First-principles data

formula; space group; system; method; remark; result; experimental value
In2O3; P63/mmc; at 4 GPa; SevenNet-l3i5 (machine-learned potential); -; volume per atom 13.6 A^3/atom; In2O3 (R-3c) at ambient pressure: volume 12.61 Å³/atom (diffraction)
LaCoZnGa2; #119; -; PBEsol; -; total magnetic moment per atom 0.22 Bohr magnetons per atom; -
Cu2ZnPbS4; #121; -; r2SCAN+D3(BJ); -; D(E) averaged from about 0.2 eV below to about 0.2 eV above EF 0.263 states/eV per atom; -
ScTaO4; #109; -; PBEsol; -; volume per atom 11.8 A^3/atom; -
Cs3Li2I5; Imm2; -; r2SCAN; -; "lowest zone-centre optic mode frequency (negative when imaginary) 25.70 1/cm; mean clamped-ion dielectric constant 3.076; orientationally averaged refractive index in the long-wavelength limit 1.754"; -
LaBr2; #160; -; HSE06+D3(BJ); -; average vF 1.630 10⁵ m/s; -
La2Y2O4TeSe; #38; -; AM05; -; mh* (harmonic average over directions) 0.554 m₀; -
LaCuSe2; #12; -; r2SCAN; without LO-TO splitting; highest-frequency Γ mode without LO–TO splitting 194 1/cm; -